Computed values

CuAuO2 [R-3m, no. 166], at p = 2 GPa by DFT (PBE) -> lattice parameter a 3.026 angstrom, c-axis lattice parameter 18.25 angstrom, theoretical density 10.07 g/cm³, mean nearest-neighbour (NN) spacing 2.020 angstrom, shortest O nearest-neighbour distance 2.019 angstrom, longest O bond length in the first coordination shell 2.024 angstrom
cubic Laves phase HfZn2 by revPBE -> electronic density of states near the Fermi level (within about 0.2 eV) 1.114 states/eV per atom
Rb2Pd3S4 [Fddd, no. 70] by DFT (PBE) -> hole conductivity effective mass (directional harmonic mean) 4.239 mₑ
RuCo5Ni [Cm, no. 8], +2.4% uniaxial strain parallel to [010] by PET-OMat-S (machine-learned potential) -> strain energy per atom 4.664 meV/atom, uniaxial stress (+ tensile, − compressive) 5.269 GPa
ZrTiNb2Si4 [Pmm2] by revTPSS -> electronic density of states near the Fermi level (within about 0.2 eV) 0.496 states/eV per atom
CrTe2, two-dimensional structure by HSE06 hybrid DFT (remark: not the ground state) -> maximum local spin moment 3.291 μB
InGaSnO5 [P2/m] by DFT (PBE) (remark: doubtful) -> hole conductivity effective mass (directional harmonic mean) 4.149 mₑ
InS, two-dimensional structure, in the InSe lattice by DFT (PBE) -> electron affinity χ 5.10 eV
α-LiAlO2 [R-3m] by DFT (PBE) -> volume per atom 8.3 A^3/atom; vs expt.: LiAlO2 (P41212): volume = 10.52 Å³/atom (diffraction)
SiSn [P3m1, no. 156], (0001) biaxial strain, ε = -1.5% by WC -> electronic density of states near the Fermi level (within about 0.2 eV) 0.194 states/eV per atom
ZrPtS2Se2, two-dimensional structure by r2SCAN meta-GGA (remark: doubtful) -> electron affinity χ 5.02 eV
Mg2ZnCl6 [C2/m, no. 12], (001) biaxial strain, ε = -2% by MACE-MPA-0+D3(BJ) (machine-learned potential) -> strain energy per atom 5.441 meV/atom, average in-plane stress (tensile positive) -2.074 GPa